First-principles data

WC gives orthorhombic VFe6Co5 (Cmmm) (remark: doubtful: it includes the strain energy of another functional's geometry) a formation energy of -0.04 eV/atom.
PBE+U gives orthorhombic RbMnF5 (Pmc2_1) a volume of 16.6 Å³/atom.
Experiment gives ScN (Fm-3m) a smallest direct gap of 2.1 eV (rock-salt). r²SCAN predicts that rock-salt scandium(III) nitride has a theoretical smallest direct gap of 1.243 eV.
PBE gives monoclinic Hf3Zr2N5 (C2/m) (-0.8% uniaxial strain along [001]) a longest distance from Hf to its first shell of neighbours of 2.283 Å and a mean transverse strain of 0.183 %.
Experiment gives unstrained TiN (Fm-3m) a volume of 9.49 Å³/atom (diffraction). PET-MAD-S 1.6 (machine-learned potential) gives rock-salt TiN (Fm-3m) (+1.5% uniaxial strain along [111]) a volume of 9.6 Å³/atom.
PBEsol gives orthorhombic HfSnO4 (P2_12_12) (remark: doubtful: the cells may differ in a second way, such as a distortion that only some of them made, so their differences needn't come from the stated change) a theoretical smallest direct gap of 3.045 eV.
PBEsol gives orthorhombic ZrTiSi4 (F222) (+1.6% biaxial strain in the (010) plane) a volume of 15.5 Å³/atom.
Experimentally, Ni (Fm-3m) has a volume of 10.94 Å³/atom (293 K, diffraction). EAM (force field) predicts that fcc nickel has a volume of 10.9 Å³/atom.